Calculated properties

When a film, in (10-11) orientation, of rubidium hafnium chloride (approximately 12 Å thick, {111} in cubic notation) is calculated with HSE12, the calculated band gap is 6.00 eV.
We ran N12-SX on the (100) face of strontium telluride SrTe2 [#140] (d_slab = 6.9 Å) and found that its calculated band gap is 2.07 eV.
We ran GGA-PBEsol on Cr3CAs [#63] (remark: not the ground state; doubtful: it relaxed to a cell whose proportions differ from the given one's by over 8%) and found that its calculated band gap is 0.00 eV.
We ran HSE on the (110) face of titanium vanadium oxide TiVO4 [#51] (d_slab = 5.3 Å) (remark: doubtful) and found that its calculated band gap is 1.38 eV.
When the (110) surface of V5Pd7 [C2/m] (10.3 Å film) is calculated with r²SCAN, the calculated band gap is 0.00 eV.
We ran HSE on the (110) face of hafnium nitride Hf6N5 [#12] (d_slab = 9.1 Å) and found that its calculated band gap is 0.00 eV.
When the (010) face of GaAl2P2Sb [#8] (d_slab = 10.0 Å) is calculated with HSE, the calculated band gap is 1.48 eV.
When the (110) face of Hf2TaNi intermetallic [#123] (d_slab = 13.2 Å) is calculated with LDA, the calculated band gap is 0.00 eV.
We ran GGA-PBEsol on RhPt2Ni5 intermetallic [#139] and found that its calculated band gap is 0.00 eV.
When calcium zirconate [#161] is calculated with MS1, the calculated band gap is 4.90 eV.
When a freestanding sheet of indium sulfide [#8] (2 layers thick) is calculated with mTASK, the calculated band gap is 2.35 eV. Measurements on bulk In2S3 (I41/amd) find a band gap of 2.12 eV (powder, optical characterisation).
When the (100) surface of CoNi3Cu2 [Pmn21] (7.4 Å film) is calculated with HSE, the calculated band gap is 0.00 eV.
We ran HSE on the (010) face of In3Ga2P3Sb2 [#8] (d_slab = 8.4 Å) and found that its calculated band gap is 1.65 eV.
When Ti8V3CrIr4 intermetallic [#221] is calculated with LAK, the calculated band gap is 0.00 eV.
We ran LC-ωPBE on the titanium zirconium sulfide TiZrS4 [#15] and found that its calculated band gap is 5.89 eV.
We ran r²SCAN+rVV10 on a freestanding sheet of copper(I) telluride [#63] (1L) and found that its calculated band gap is 0.00 eV. When bulk Cu2Te (phase not stated) is measured, the optical gap is 1.08 eV.
When InTaO4 [C2] is calculated with LDA, the calculated band gap is 3.27 eV.
We ran HISS on the potassium silver vanadium oxide KAg2VO4 [#121] and found that its calculated band gap is 3.52 eV.
We ran optB86b-vdW on the iridium rhodium zinc silicide IrRhZnSi [#216] and found that its calculated band gap is 0.00 eV.
When Ga5NAs4 [#44] is calculated with r²SCAN, the calculated band gap is 0.00 eV.
We ran GW (G0W0 from r²SCAN) on the cesium strontium bismuth oxide CsSr2BiO5 [#71] and found that its calculated band gap is 3.02 eV.
When MnFeAl4 intermetallic [#123] is calculated with HSE, the calculated band gap is 0.00 eV.
When the (110) face of TaPd2Cu intermetallic [#123] (d_slab = 8.0 Å) is calculated with HSE, the calculated band gap is 0.00 eV.
When ZrTiSe4 [P2/m] is calculated with SOGGA11, the calculated band gap is 0.00 eV.